First-principles data

| Crystal | Symmetry | System | Theory | Remark | Result | measured |
|---|---|---|---|---|---|---|
| magnesium tin chloride MgSnCl6 | R-3, no. 148 | - | DFT (PBEsol) | - | atomic volume 23.3 Å³/atom | - |
| GaLuO3 | P2/m | - | DFT (PBEsol) | - | mean distance d_avg of the 4 nearest atoms from the Lu site 2.071 angstrom | - |
| tantalum cobalt silicide TaCoSi | P-42m, no. 111 | - | DFT (PBEsol) | doubtful | 193 nm refractive index 1.445 | - |
| Mn-Ga compound Mn3Ga | Pm-3m, no. 221 | - | MVS | - | density of states within about 0.2 eV of the Fermi energy 0.883 states/eV per atom; ⟨vF⟩ 2.425 10⁵ m/s; spin polarisation in the vicinity of the Fermi level -68.82 %; largest on-site spin moment 3.447 μ_B | Mn3Ga (I4/mmm): ordered moment = 3 μB (powder, for Mn, neutron diffraction) |
| copper zinc arsenide CuZnAs | P6_3mc, no. 186 | - | r2SCAN meta-GGA | - | density of states within about 0.2 eV of the Fermi energy 0.049 states/eV per atom | - |
| ytterbium indium oxide YbIn2O4 | C2/m, no. 12 | +3% shear strain between [0001] and [1-100] | mTASK | 4f levels left out | computed smallest direct gap 1.949 eV | - |
| hafnium zirconium tin telluride HfZrSnTe6 | P3m1, no. 156 | - | rev-vdW-DF2 | - | atomic volume 30.9 Å³/atom | - |
| cesium magnesium silicide Cs2MgSi | Cmcm, no. 63 | - | DFT (PBEsol) | - | softest optical mode frequency at q = 0 (negative if unstable) 34.82 1/cm | - |